Simulation summary

Q: What does DFT (PBEsol) give for In2SnGeGa2Se6 (Amm2) (+2.25% biaxial strain in the (001) plane)?
A: The theoretical energy band gap is 0.00 eV.

Q: What does PET-MAD-S 1.6 (machine-learned potential) give for Rb$_{2}$PbHfSe$_{4}$ (P$\bar{1}$) (P$\bar{1}$-type ordering)?
A: The formation energy per atom is -1.36 eV atom⁻¹.

Q: What does GFN1-xTB (tight binding) give for Pd$_{7}$Al (I4/mmm) (ε$_{biax}$ = -0.8% in the (001) plane)?
A: The volume per atom is 15.3 Å³/atom.

Q: What does r2SCAN meta-GGA give for YPt$_{2}$Ge$_{2}$ (I4/mmm)?
A: The volume per atom is 18.5 Å³/atom.

Q: What does HSE06 hybrid DFT give for CsAlAsH (P3m1) (ε$_{biax}$ = +2.4% in the (0001) plane)?
A: The electron effective mass is 0.18 m0.

Task: estimate the HSE06 hybrid DFT result for Pb$_{4}$Mg$_{2}$Se$_{5}$Te (P$\bar{3}$m1) ((11$\bar{2}$0)-plane biaxial strain: +2.4%, cell clamped out of plane).
Answer: theoretical energy band gap 0.87 eV

In experiments on unstrained Cu2CdSnTe4 (stannite, I-42m), the density is 6.127 g/cm³ (300 K, X-ray). In experiments on unstrained Cu2CdSnTe4 (tetragonal, I-42m), a = 6.198, c = 12.256 Å.
Task: estimate the r2SCAN meta-GGA result for stannite Cu$_{2}$CdSnTe$_{4}$ (under uniaxial strain of +2% in the [110] direction).
Answer: a 6.319 Å, cell parameter along the c axis 12.22 Å, mass density 5.912 g/cm^3, mean nearest-neighbor separation 2.650 Å, shortest bond length from Te to its first coordination sphere 2.587 Å and longest center-to-vertex distance in the Te coordination polyhedron 2.856 Å

Q: What does HSE06 hybrid DFT give for Mg$_{2}$CuGaSe$_{4}$ (I$\bar{4}$)?
A: The formation energy per atom is -1.01 eV atom⁻¹.

Q: What does PET-MAD-S 1.6 (machine-learned potential) give for ZrTiIr (Imma)?
A: The lowest zone-center optical phonon frequency (negative if imaginary) is 76.16 cm-1.

Q: What does HSE06 hybrid DFT give for Mo$_{4}$AgGeC$_{2}$ (P$\bar{6}$m2)?
A: The lowest zone-center optical phonon frequency (negative if imaginary) is 66.81 cm-1.

Q: What does DFT (PBEsol) give for Ca$_{2}$Rh$_{3}$Pt (R$\bar{3}$m) (at p = 2.5 GPa)?
A: The theoretical energy band gap is 0.00 eV.

In the lab, unstrained MoIr (Pmma) shows a volume of 14.64 Å³/atom (diffraction).
Q: What does PET-OMAD-S (machine-learned potential) give for MoIr (Pnma) (under uniaxial strain of -1% in the [001] direction)?
A: The volume per atom is 14.5 Å³/atom.

Q: What does HSE06 hybrid DFT give for RhPdIn$_{2}$ (P4/mmm) (P4/mmm configuration 2 prior to optimization)?
A: The B$_{0}$ is 149 GPa.

Task: estimate the r2SCAN meta-GGA result for Mo$_{2}$Ni (I4/mcm) (ε$_{biax}$ = -1.6% in the (001) plane).
Answer: a 5.827 Å, cell parameter along the c axis 4.857 Å, mass density 10.09 g/cm^3, mean nearest-neighbor separation 2.471 Å, shortest bond length from Mo to its first coordination sphere 2.492 Å and longest center-to-vertex distance in the Mo coordination polyhedron 2.526 Å

Task: estimate the HSE06+D3(BJ) result for Sb$_{4}$S$_{3}$ (R$\bar{3}$m).
Answer: average DOS within approximately ±0.4 eV of the Fermi level 0.074 states/eV per atom

Task: estimate the SevenNet-l3i5 (machine-learned potential) result for Cd$_{4}$Bi$_{3}$SbO$_{14}$ (C2/m).
Answer: lowest zone-center optical phonon frequency (negative if imaginary) -28.71 cm-1

Experiment gives SnS (Fm-3m) at ambient pressure a volume of 24.39 Å³/atom (diffraction).
Q: What does DFT (PBEsol) give for rock-salt SnS (Fm-3m) (at 1.5 GPa)?
A: The volume per atom is 23.2 Å³/atom.

Q: What does optB86b-vdW give for SnReS$_{4}$ (C2/m)?
A: The magnetic moment per atom is 0.17 μ_B/atom.

Task: estimate the DFT (PBEsol) result for ZrO$_{2}$ (Pnma) (at p = 1.5 GPa) (remark: doubtful).
Answer: harmonic mean of the directional hole effective masses 1.215 m0

Q: What does HSE06 hybrid DFT give for SrMg2Sb2O8 (P-3) (on the lattice of SrMg2P2O8)?
A: The electron effective mass is 0.48 m0.

Q: What does HSE06 hybrid DFT give for BaBe2CdB2O6F2 (P-3) (on the lattice of BaBe2ZnB2O6F2)?
A: The mean nearest-neighbor separation is 1.591 Å and the mean distance between the cadmium site and the 6 closest atoms is 2.278 Å.

Q: What does vdW-DF2 give for HfOs4Zn2Ge (P4/mmm)?
A: The formation energy per atom is 0.09 eV atom⁻¹.

Q: What does HSE06 hybrid DFT give for CsRbAg$_{2}$Br$_{6}$ (P4/mmm) (P4/mmm chemical order, 33% hetero-pairs)?
A: The average DOS within approximately ±0.4 eV of the Fermi level is 0.187 states/eV per atom.

Q: What does HSE06 hybrid DFT give for Co$_{3}$RuAg$_{6}$Cu$_{6}$ (Pm) (under uniaxial strain of +1% in the [100] direction)?
A: The theoretical energy band gap is 0.00 eV.

Task: estimate the r2SCAN meta-GGA result for MnPd (P4/mmm) (remark: not the ground state; doubtful: it relaxed to a cell whose proportions differ from the given one's by over 8%).
Answer: magnetic moment per atom 2.29 μ_B/atom

Q: What does vdW-DF3-opt1 give for CsAuZnSe2 (Cmme) (remark: doubtful: it includes the strain energy of another functional's geometry)?
A: The formation energy per atom is -0.74 eV atom⁻¹.

Task: estimate the DFT (PBEsol) result for RbCrVCl$_{6}$ (P$\bar{3}$1m).
Answer: largest local spin magnetic moment μ$_{spin}$ 3.203 μ_B and total energy with respect to the P312-ordered phase 22.75 meV/atom

Task: estimate the WC result for Nb3TaRu4 (P4/mmm) (remark: doubtful: it includes the strain energy of another functional's geometry).
Answer: formation energy per atom -0.22 eV atom⁻¹

Q: What does HSE06+BSE give for MgCN$_{2}$ (R$\bar{3}$m) ((11$\bar{2}$0)-plane biaxial strain: -1.5%, cell clamped out of plane)?
A: The E$_{B}$ of the lowest-lying direct exciton is 1.296 eV and the BSE refractive index at 589 nm is 1.943.

Task: estimate the DFT-LDA result for K$_{2}$CdSiTe$_{4}$ (Fmm2) ((010)-plane biaxial strain: +2.25%, cell clamped out of plane).
Answer: theoretical energy band gap 0.62 eV

Task: estimate the N12 result for Y3SiN (Pm-3m).
Answer: theoretical energy band gap 0.00 eV

Q: What does PET-OMat-S (machine-learned potential) give for Pt2CoPdNi4Si4 (Amm2) (remark: without LO-TO splitting)?
A: The highest Γ-point phonon frequency is 461 cm-1.